tetragonal Pb2AlSbO6 (P4/mmm) by MACE-MPA-0 (machine-learned potential) -> V/N 13 Å3/atom
tetragonal lutetium tantalate (P-4m2) by DFT-PBE -> directional harmonic mean hole mass ⟨1/m_h*⟩⁻¹ 1.395 mₑ
tetragonal Li2PbSn (P4/mmm), +1.5% axial strain in the [110] direction by DFT-PBE -> lowest optical-branch frequency at the BZ center (negative for an imaginary mode) 15.63 cm-1
rhombohedral CdHgSe2 (R3m) by DFT (r2SCAN) -> energy difference ΔE with respect to the P4/mmm phase -124.9 meV/atom
HfTiS6, 2D sheet by DFT-PBEsol -> calculated lowest direct band-gap energy E_dir 0.527 eV
monoclinic W2MoReTe8 (Pm) by PBE+D3(BJ) -> a-axis lattice constant 6.281 angstrom, b-axis lattice constant 3.451 angstrom, length of lattice vector c 13.66 angstrom, ρ_calc 9.398 g/cc, mean nearest-neighbour distance 2.720 angstrom, β (conventional cell) 94.28 °
BiScO3 (P4mm), at 16 GPa by DFT (LDA) -> V/N 12 Å3/atom [measured: BiScO3 (C2) at ambient pressure: volume = 13.73 Å³/atom (diffraction)]
triclinic Li8Cu3Cr2O10 (P1) by DFT (r2SCAN) -> net spin moment 0.0 μB/atom
cubic Sn3Bi2 (Pn-3m), pressure: 0.5 GPa by DFT-PBEsol -> V/N 37 Å3/atom
HfZr3O8 (I-42m), -2.4% biaxial strain in the (001) plane by DFT-PBE -> a-axis lattice constant 4.986 angstrom, length of lattice vector c 10.67 angstrom, ρ_calc 7.261 g/cc, mean nearest-neighbour distance 2.045 angstrom, d_min(Hf–first shell) 2.035 angstrom, longest Hf–X distance (X = first-shell neighbor) 2.035 angstrom
orthorhombic Pb2HfTiO6 (Pmm2), (001)-plane biaxial strain: +1%, cell clamped out of plane by DFT-PBEsol (remark: without LO-TO splitting) -> highest phonon wavenumber at q = 0 (without LO–TO splitting) 699 cm-1
monoclinic HfZr2N3 (C2/m), C2/m-type order, 44% pairs of dissimilar atoms by DFT-PBE -> average DOS within approximately ±0.4 eV of the Fermi level 0.296 states/eV per atom
ThCr2Si2-type LaCo2P2 (I4/mmm), opposite spins on successive (100) layers by DFT-PBE -> average DOS within approximately ±0.4 eV of the Fermi level 0.842 states/eV per atom, max. atomic spin moment m_s 0.000 μ_B, E − E(FM start) 29.98 meV per Co atom [measured: LaCo2P2 (I4/mmm): ordered moment = 0.44 μB (for Co, by neutron diffraction, on a polycrystal)]
tetragonal Li2PbGeS4 (I-4), -3% equibiaxial strain in (001) by DFT-PBEsol -> calculated lowest direct band-gap energy E_dir 1.586 eV
tetragonal tantalum arsenide (I4_1md), +3% equibiaxial strain in (110) by DFT-PBEsol -> ΔE vs. the undeformed cell 37.96 meV/atom, average in-plane stress (tensile positive) 11.22 GPa
orthorhombic Pb2BiNbO6 (Pmm2), pressure: 2 GPa by r2SCAN+rVV10 -> average electron effective mass 0.51 mₑ
Nb2AlC MAX phase (P63/mmc), -1% biaxial strain in the (11-20) plane by DFT-PBEsol -> average DOS within approximately ±0.2 eV of the Fermi level 0.388 states/eV per atom, ΔE vs. the undeformed cell 3.188 meV/atom, average in-plane stress (tensile positive) -3.659 GPa
cubic La2FeAlO6 (Fm-3m) by MACE-MPA-0 (machine-learned potential) -> V/N 12 Å3/atom
trigonal ScAlN2 (P-3m1) by HSEsol -> calculated lowest direct band-gap energy E_dir 2.465 eV
orthorhombic TiCoSi (Pnma) by WC -> average DOS within approximately ±0.4 eV of the Fermi level 0.795 states/eV per atom
bcc rubidium by LDA+SOC -> average DOS within approximately ±0.2 eV of the Fermi level 0.909 states/eV per atom, mean Fermi velocity ⟨v_F⟩ 7.174 10⁵ m/s
trigonal GaAlAsSb (P3m1), +2.4% axial strain in the [1-100] direction by DFT-PBE -> lowest optical-branch frequency at the BZ center (negative for an imaginary mode) 48.57 cm-1
tetragonal CaMnFeP2 (I-4m2), +1% equibiaxial strain in (001) by DFT-PBEsol -> a-axis lattice constant 3.861 angstrom, length of lattice vector c 9.566 angstrom, ρ_calc 4.956 g/cc, mean nearest-neighbour distance 2.367 angstrom, d_min(P–first shell) 2.198 angstrom, longest P–X distance (X = first-shell neighbor) 2.198 angstrom
orthorhombic CsCu2I3 (Cmcm) by DFT-PBE -> average electron effective mass 0.28 mₑ
cubic NiFe (Pm-3m) by DFT (LDA) -> V/N 11 Å3/atom [measured: NiFe (P4/mmm): volume = 11.49 Å³/atom (diffraction)]
monoclinic Tl2Y2S3O (Pm), +2% equibiaxial strain in (001) by PET-MAD-S 1.6 (machine-learned potential) -> ΔE vs. the undeformed cell 6.670 meV/atom, average in-plane stress (tensile positive) 2.161 GPa
rhombohedral InGaO3 (R-3) by DFT (LDA) -> average electron effective mass 0.18 mₑ
hexagonal LaNi5Sn (P6_3/mmc) by DFT-PBE -> net spin moment 0.0 μB/atom
trigonal Mg3Zn2CdS3Se3 (P31m), +2.4% axial strain in the [0001] direction by DFT-PBEsol -> average electron effective mass 0.15 mₑ
trigonal Li2PbMgP2O8 (P-3) by HSE06@PBE -> calculated lowest direct band-gap energy E_dir 6.484 eV
NbMoN2 (P63/mmc), -1.5% biaxial strain in the (0001) plane by PET-OMAD-S (machine-learned potential) -> V/N 10 Å3/atom
NaMo3O9 (P6/mmm) by PET-OMAD-S (machine-learned potential) (remark: without LO-TO splitting) -> highest phonon wavenumber at q = 0 (without LO–TO splitting) 838 cm-1